First-principles data

At the HSE06@PBE level, AlNbO6Pb2 in Pmm2, orthorhombic (-0.75% biaxial strain in the (001) plane) shows a calculated minimum vertical band gap of 2.883 eV.
According to GGA-PBE, Si2N2O in Cmc21 (+2% uniaxial strain along [100]) has a calculated minimum vertical band gap of 4.734 eV.
At the HSE level, B3 BeSe (-3.6% uniaxial strain along [111]) shows a calculated minimum vertical band gap of 5.267 eV. Measurements on unstrained BeSe (zincblende, F-43m) find a smallest direct gap of 5.5 eV (direct gap at zone centre).
According to r²SCAN, ordered Hf0.5Ti0.5O2 in P-4m2, tetragonal has a calculated minimum vertical band gap of 2.800 eV.
According to HSE06@PBE, cerussite (PbCO3) in Pnma (+1% biaxial strain in the (001) plane) has a calculated minimum vertical band gap of 4.900 eV. Experiment gives unstrained PbCO3 (Pnma) a band gap of 4.4 eV.
According to GGA-PBEsol, ordered Hf0.5Zr0.5O2 in Pc, monoclinic has a calculated minimum vertical band gap of 4.225 eV.
According to r²SCAN, ordered BaZr0.5Ti0.5O3 in P4/mmm, tetragonal (+1.6% uniaxial strain along [001]) has a calculated minimum vertical band gap of 2.655 eV.
At the rev-vdW-DF2 level, BaO2Pb in Pma2, orthorhombic (+3% uniaxial strain along [100], other dimensions held) shows a calculated minimum vertical band gap of 1.652 eV.
At the PBE0 level, AgCuHgI4 in P222, orthorhombic (+2.4% biaxial strain in the (100) plane) shows a calculated minimum vertical band gap of 1.648 eV.
According to DFT-LDA, ordered Sn0.75Ge0.25O in Cm, monoclinic has a calculated minimum vertical band gap of 1.631 eV.
At the HSE06@PBE level, K2S3 in Cmc21, orthorhombic (-1.5% biaxial strain in the (001) plane) shows a calculated minimum vertical band gap of 2.341 eV.
According to GGA-PBE, ordered In0.5Ga1.5O3 in Cm, monoclinic (at 1.5 GPa) has a calculated minimum vertical band gap of 1.939 eV. As measured, In0.5Ga1.5O3 (alloy, monoclinic beta-Ga2O3 type (dominant), C2/m) has a band gap of 4.55 eV (film).
According to mBJ, Sr2ZrSnO6 in Fm-3m has a calculated minimum vertical band gap of 5.633 eV.
According to HSE06@PBE, cotunnite-type BaH2 has a calculated minimum vertical band gap of 4.453 eV.
According to HSE06@PBE, AlGa2N3 in P63mc, hexagonal has a calculated minimum vertical band gap of 3.586 eV. As measured, AlGa2N3 (alloy, P63mc) has a band gap of 4.09 eV (film, photoluminescence peak).
According to GLLB-SC, Mg3CdS4 in P-43m (-4.5% biaxial strain in the (111) plane, other dimensions held) has a calculated minimum vertical band gap of 5.055 eV.